hybrid DFT (HSE06) run on AgBi2O3F (P21/m), (010) surface, 3.5 Å film finished: calculated minimum direct band gap = 4.003 eV
hybrid DFT (HSE06) run on Al2GaN3 (C2/m, #12), (100) facet, slab thickness = 18.5 Å finished: calculated minimum direct band gap = 3.266 eV; vs measured: Al2GaN3 (alloy, P63mc): band gap = 4.87 eV (film, optical transmittance and reflectance)
hybrid DFT (HSE06) run on CaO2 (Immm, #71), (001) facet, slab thickness = 11.4 Å finished: calculated minimum direct band gap = 4.083 eV
DFT (LDA) run on Ca2Hf3O8 (C2/m), (100) surface, 15.7 Å film finished: calculated minimum direct band gap = 3.796 eV
hybrid DFT (HSE06) run on AsGaInN (R3m, #160), (11-20) facet, slab thickness = 7.4 Å finished: calculated minimum direct band gap = 0.887 eV
hybrid DFT (HSE06) run on N4Zr3 (R-3m, #166), (11-20) facet, slab thickness = 5.1 Å finished: calculated minimum direct band gap = 1.543 eV; vs measured: bulk N4Zr3 (cubic (c-N4Zr3), I-43d): band gap = 1.6 eV
HSE12s run on Li2TeI6 (R-3), sheet, 1 layer finished: calculated minimum direct band gap = 2.838 eV, reciprocal of the direction-averaged inverse hole effective mass = 1.445 m₀
TASK run on BeHg3Te4 (I-42m, #121), (100) facet, slab thickness = 9.4 Å finished: calculated minimum direct band gap = 1.077 eV
mBEEF run on GaIn2PSb2 (I-4m2, #119), (100) facet, slab thickness = 10.9 Å finished: calculated minimum direct band gap = 0.662 eV
TASK run on CLiN (Pnma, #62), (010) facet, slab thickness = 9.1 Å finished: calculated minimum direct band gap = 7.224 eV
sX-LDA run on ordered Cd0.2Zn0.8Te (Cm, #8), (010) facet, slab thickness = 8.7 Å finished: calculated minimum direct band gap = 2.278 eV
hybrid DFT (HSE06) run on Ge2SeTe (Pmc21) finished: calculated minimum direct band gap = 1.205 eV